DFT results

Task: estimate the r²SCAN result for SrRuP (space group P4/nmm).
Answer: V/N 24.5 Å³ per atom

Q: What does HSE06 give for TiTa3Si2 (space group Fmm2) ((001) biaxial strain, ε = +0.5%)?
A: The V/N is 15.9 Å³ per atom.

Q: What does rigid-ion Morse (force field) give for SrCoO2 (space group P3_121)?
A: The V/N is 15.6 Å³ per atom.

Q: What does LDA give for Co2Sn3Pb (space group Fmm2)?
A: The V/N is 17.8 Å³ per atom.

Task: estimate the PBEsol+D3 result for RbAgH2Cl4 (space group I222).
Answer: V/N 22.0 Å³ per atom

Task: estimate the optB88-vdW result for Zr2As (space group P-62m).
Answer: V/N 20.0 Å³ per atom

Q: What does LDA give for In2Ga2PAs3 (space group R3m) ((10-10) biaxial strain, ε = +3%)?
A: The V/N is 25.2 Å³ per atom.

Task: estimate the PET-MAD-S 1.6 (machine-learned potential) result for CsNa2RhCl6 (space group R-3).
Answer: V/N 30.7 Å³ per atom

Task: estimate the revPBE0 result for SnGeTe2 (space group P4/mmm).
Answer: V/N 29.6 Å³ per atom

Q: What does HSE06 give for SrMgZnGa2 (space group I-4m2) (+0.75% biaxial strain in the (110) plane)?
A: The V/N is 22.7 Å³ per atom.

Q: What does GGA-PBEsol give for ZrNbSn (space group I4/mmm) (+3% biaxial strain in the (110) plane)?
A: The V/N is 21.6 Å³ per atom.

Q: What does GGA-PBEsol give for LaAgO2 (space group P6_3/mmc)?
A: The V/N is 18.9 Å³ per atom.

Q: What does GGA-PBEsol give for WAlO4 (space group C2/m)?
A: The V/N is 9.9 Å³ per atom.
Experimentally, it has a volume of 9.78 Å³/atom (diffraction).

Task: estimate the r²SCAN result for SrPd2P2 (space group I4/mmm).
Answer: V/N 17.6 Å³ per atom
As measured, it has a volume of 17.48 Å³/atom (diffraction).

Task: estimate the r²SCAN result for beta-NaS (space group P63/mmc).
Answer: V/N 22.0 Å³ per atom
Measurements on NaS (R-3m) find a volume of 26.23 Å³/atom (diffraction).

Task: estimate the GGA-PBEsol result for Ca2Si (space group Fm-3m) (+1.5% [001] uniaxial strain).
Answer: V/N 30.0 Å³ per atom

Q: What does AM05 give for BiGaO3 (space group Cm) (-1% biaxial strain in the (001) plane)?
A: The V/N is 12.9 Å³ per atom.

Q: What does PET-MAD-S 1.6 (machine-learned potential) give for Cu2ZnGeTe4 (space group I-42m) (+1.5% uniaxial strain along [100])?
A: The V/N is 27.4 Å³ per atom.

Q: What does r²SCAN give for RbCaH2F (space group P4/mmm) (-0.8% uniaxial strain along [100])?
A: The V/N is 17.9 Å³ per atom.

Task: estimate the SevenNet-l3i5+D3(BJ) (machine-learned potential) result for In2Ga4PSb5 (space group P3m1).
Answer: V/N 28.8 Å³ per atom

Q: What does HSE06 give for Bi2Sb4As3Se3 (space group P-1)?
A: The V/N is 26.0 Å³ per atom.

Q: What does rVV10 give for 1T-PtS2 (space group P-3m1)?
A: The V/N is 19.1 Å³ per atom.
When PtS2 (P-3m1) is measured, the volume is 18.26 Å³/atom (diffraction).

Q: What does BEEF-vdW give for KNa2Ag3SbP (space group R3m)?
A: The V/N is 26.4 Å³ per atom.

Task: estimate the CHGNet 0.3.0+D3(BJ) (machine-learned potential) result for Mg2HgZn2O5 (space group R3m).
Answer: V/N 13.2 Å³ per atom